{"formula": "Ag2ZnPbS4", "sg": "I-42m", "case": "at 3 GPa", "xc": "PET-OMat-S (machine-learned potential)", "lowest zone-center optical phonon frequency (negative if imaginary) [1/cm]": 39.96}
{"formula": "Pd5Zr", "sg": "Cmmm", "xc": "vdW-DF3-opt2", "volume per atom [Å³/atom]": 15.7}
{"formula": "TiNa2Tl2Te4", "sg": "C222", "xc": "DFT-LDA", "remark": "doubtful", "orientationally averaged effective hole mass (harmonic average) [m0]": 1.106}
{"formula": "AgSr", "sg": "Pm-3m", "case": "at the lattice parameters of SrMg", "xc": "DFT (PBEsol)", "electron-phonon coupling constant λ": 0.949, "electron MFP at room temperature [nm]": 3.006}
{"formula": "Ga2Au4YLa5", "sg": "I4mm", "xc": "DFT (r2SCAN)", "theoretical band gap [eV]": 0.00}
{"formula": "Ir3W", "sg": "Pm-3m", "lab value": "Ir3W (P63/mmc): volume = 14.35 Å³/atom (diffraction)", "xc": "HSE12", "volume per atom [Å³/atom]": 14.3}
{"formula": "InSb3Se4Te2", "sg": "R3m", "case": "at the lattice parameters of BiSb3Se4Te2", "xc": "DFT-LDA", "theoretical band gap [eV]": 0.33}
{"formula": "LaSH", "sg": "P63/mmc", "xc": "DFT (r2SCAN)", "incompressibility [GPa]": 83}
{"formula": "tetradymite-type Sb2SeTe2", "xc": "r2SCAN+D3(BJ)", "lowest zone-center optical phonon frequency (negative if imaginary) [1/cm]": 44.75}
{"formula": "NiPSe", "sg": "Pmn21", "xc": "optB86b-vdW", "remark": "doubtful: it includes the strain energy of another functional's geometry", "formation energy [eV/atom]": -0.32}
{"formula": "Ag2V3", "sg": "Fmmm", "xc": "WC", "mean density of states in a window of roughly ±0.4 eV centred on E_F [states/eV per atom]": 0.839}
{"formula": "Mo3W3Pt2", "sg": "R32", "xc": "OFR2", "remark": "doubtful", "mean density of states in a window of roughly ±0.2 eV centred on E_F [states/eV per atom]": 0.984}